Simulation summary

Crystal	Symmetry	Case	Theory	Remark	Result	experiment
TaHf₅C₄	P3̄m1	-	DFT (PBEsol)	-	formation energy -0.74 eV/atom	-
Sn₂SSe	R3̄m	-	DFT (PBEsol)	-	shear modulus (Hill average) 30.94 GPa; Young's modulus (Hill average) 78.75 GPa; elastic constant C11 97.66 GPa; elastic constant C12 29.69 GPa; elastic constant C13 46.27 GPa; elastic constant C33 79.57 GPa	-
Li₄GeO₄	P1̄	+1% (001) biaxial strain	DFT (PBEsol)	-	lattice constant a 5.186 Å; lattice constant b 5.213 Å; lattice constant c 7.583 Å; density 3.049 g/cm³; mean distance to the nearest neighbour 1.853 Å; shortest distance from Ge to its first shell of neighbours 1.750 Å	-
Sn3GeO4	P21	-3% biaxial strain in the (010) plane	HSE06@PBE	-	calculated band gap 2.11 eV	-
AlScCu₂O₄	C2/m	-	MACE-MPA-0+D3(BJ) (machine-learned potential)	-	volume 11.4 Å³/atom	-
rock-salt CaTe	Fm-3m	-	LAK	-	volume 33.4 Å³/atom	volume 31.93 Å³/atom (diffraction)
Ga₅InN₆	R3	-	DFT (PBEsol)	-	density 6.322 g/cm³; mean distance to the nearest neighbour 1.961 Å; lattice constant a 5.615 Å; lattice constant c 15.80 Å; mean distance from the N site to its 4 nearest neighbours 1.984 Å	-
Zn₄SeS₃	P4̄3m	-	PBEsol+D3(BJ)	-	mean electron effective mass 0.15 m_e	-
Ga₁₀PdEu₂	I4/mmm	-	PBE+U	-	volume 20.5 Å³/atom	-
AlCuIr	F4̄3m	-	PET-OMat-S (machine-learned potential)	-	bulk modulus 159 GPa	-
V₂HfO₆	C222	-1% (100) biaxial strain	DFT (PBE)	-	volume 20.6 Å³/atom	-
Ca₂NI	R3̄m	-	DFT (PBE)	-	volume 23.2 Å³/atom	-
MoS2	-	sheet	DFT (PBEsol)	-	calculated smallest direct gap 1.793 eV	-
SiC	P63/mmc	-	TPSS	doubtful: it includes the strain energy of another functional's geometry	formation energy 0.38 eV/atom	SiC (β, F-43m): formation enthalpy -65.27 kJ/mol (298.15 K)
Fe6PtMn	P4/mmm	-	PET-OMat-S (machine-learned potential)	-	elastic constant C44 105.6 GPa; Poisson's ratio (Hill average) 0.309; longitudinal speed of sound in a polycrystal 4.958 km/s; transverse speed of sound in a polycrystal 2.607 km/s; elastic Debye temperature 378.5 K	-
rutile HfO₂	-	-	DFT (PBEsol)	-	shear modulus (Hill average) 103.0 GPa; Young's modulus (Hill average) 267.6 GPa; energy relative to the Pca21 structure 37.22 meV/atom; Poisson's ratio (Hill average) 0.299	HfO2 (P21/c): shear modulus 109.2 GPa (powder, sonic resonance at room temperature); HfO2 (phase not stated): Young's modulus 220 GPa, Poisson's ratio 0.2
Ca₂PF	P3̄m1	-	GLLB-SC	-	calculated band gap 2.29 eV	-
GeSiO₄	P6̄m2	-	DFT (r2SCAN)	doubtful	hole mass (harmonic mean over directions) 1.877 m_e	-
Ni₈GeSi₇	Pm	+3% axial strain in the [100] direction	DFT (PBEsol)	-	volume 12.0 Å³/atom	-
HfW₂Si₆	C2/m	-	PET-OMat-S (machine-learned potential)	-	bulk modulus 172 GPa	-
ThPt2Si2	I4/mmm	-2.4% biaxial strain in the (100) plane	PET-MAD-S 1.6 (machine-learned potential)	-	lowest optical phonon at the zone centre (negative if imaginary) 39.61 cm⁻¹	-
CrWO₄	Cmmm	-	PBE+U	-	volume 11.3 Å³/atom	-
MnNiTe2	R-3m	-	MACE-MPA-0 (machine-learned potential)	-	volume 21.2 Å³/atom	-
Ga3AlP4	R3m	-	DFT (PBEsol)	-	density 3.699 g/cm³; mean distance to the nearest neighbour 2.357 Å; lattice constant a 3.852 Å; lattice constant c 37.74 Å; mean distance from the P site to its 4 nearest neighbours 2.359 Å	-